Sc4Pt7Si2 (Pbam), (100) surface / r2SCAN / specific surface energy 1.93 J/m²
Mg1 S2 Zn1 (P-4m2, no. 115) / the RPA on the volume (on r2SCAN's orbitals) / V$_{RPA}$ 21.07 Å3/atom
elpasolite Rb$_{2}$KGaF$_{6}$ / G0W0 with spin-orbit coupling / calculated E$_{g}$ 10.88 eV
L12 ZrIr3 (Pm-3m) / the RPA on a reaction (on r2SCAN's orbitals) / RPA-calculated energy liberated on incorporation of H$_{2}$ 0.00 eV per molecule
MnPt5 (Cmmm) / r2SCAN / E$_{f}$ -0.36 eV per atom
alpha-ScO(OH) / r2SCAN+rVV10 / E$_{f}$ -2.86 eV per atom; vs lab value: ScO(OH) (orthorhombic): formation enthalpy -1093.3 kJ/mol, or -2.8328 eV/atom (298 K)
Fe1 Nb1 O6 Zr1 (P4$_{2}$nm, no. 102) / r2SCAN+U / bulk elastic modulus 211 GPa
Hf2NbIn (Fm-3m), (110) surface / r2SCAN / specific surface energy 1.78 J/m²
H3 N1 O6 Sr2 (P-62m, no. 189) / HSE06 / calculated smallest direct gap 5.16 eV
MgV2O4 (I41/a) / r2SCAN+U / bulk elastic modulus 177 GPa
Ge1 Mg1 Ni1 (Pnma, no. 62), (301) slab, NSP calculation / r2SCAN / specific surface energy 1.26 J/m²
Er3Fe2Si3 (Cmcm), double counting: fixed, bands: r2scan, kelvin: 600 / r2SCAN+DMFT at 600 K with a fixed double counting, paramagnetic (remark: 4f levels left out; 4f moments left out) / paramagnetic DMFT band gap 0.0 eV / effective mass enhancement from dynamical mean-field theory 1.25 / Sommerfeld coefficient γ per formula unit from DMFT 10.9 mJ/(mol K²) / max. long-lived local moment m$_{z}$ (DMFT, PM phase) 0.23 μB / maximum instantaneous local moment along a single axis (DMFT) 1.73 μB
As16 S17 (P1, no. 1), (01-2) slab / r2SCAN+rVV10 / specific surface energy 0.15 J/m²
Ga1 Te2 Tl1 (I4/mcm, no. 140) / r2SCAN+rVV10 / tellurium release energy referenced to solid Te 0.84 eV per Te atom / mass of tellurium liberated in step 1 relative to initial sample mass 36.2 %
Ca2AsI (R-3m) / HSE06 / calculated E$_{g}$ 2.25 eV
Al1 Li1 Ni3 O5 (Cm, no. 8), (31-2) slab / r2SCAN+U / specific surface energy 1.07 J/m²
In5 O14 Sc3 Ta1 (P321, no. 150) / PBEsol / net magnetic moment μ 0.00 μB/atom
Cs2 O2 Sn1 (P-1, no. 2) / r2SCAN / electronic contribution to the dielectric constant from r2SCAN 3.65
Li4 Mn3 O8 (C2/m, no. 12) / r2SCAN+U / bulk elastic modulus 115 GPa
O5 Te2 (P2$_{1}$, no. 4) / r2SCAN+rVV10 / E$_{f}$ -1.06 eV per atom
Ag3 Cs1 Se2 (C2/m, no. 12) / r2SCAN / average volume per atom 26.4 Å3/atom; vs lab value: volume 26.02 Å³/atom (diffraction)
B1 Be1 Li1 O3 (P-1, no. 2) / AFQMC on cohesion (with the RPA's size correction) / cohesive energy from auxiliary-field quantum Monte Carlo 5.982 eV per atom / correlation fraction of the cohesive energy (E$_{coh}$^corr/E$_{coh}$) 26 %
Ge8 Ni1 Y4 (Pmm2, no. 25) / PBEsol+DMFT at 600 K with a fixed double counting / magnetic-ion character at the poorer band edge in DMFT, set to 0 if gapless or if a wide band determines the gap 0.00 %
Au2 Ta1 (P6/mmm, no. 191), (0001) slab / r2SCAN / work function Φ 4.44 eV